At the r²SCAN+rVV10 level, NiLaO3 (space group Imma, #74) shows an average volume per atom of 11 Å3/atom. Experimentally, NiLaO3 (R-3c) has a volume of 11.25 Å³/atom (diffraction).

According to r2SCAN meta-GGA, Ga2Cu2Se3Te (space group C2, #5) ([100], [010] shear strain component = +3.6%) (remark: without LO-TO splitting) has a highest Γ-point phonon frequency of 241 cm-1.

According to r2SCAN meta-GGA, Na3H2At (space group I4/mmm, #139) ((001) plane strained biaxially by -2%) has a static dielectric constant ε0 of 10.

According to DFT-LDA, TiSnO3 (space group P21/m, #11) (at the lattice parameters of PbTiO3) has a theoretical Eg (direct) of 2.082 eV.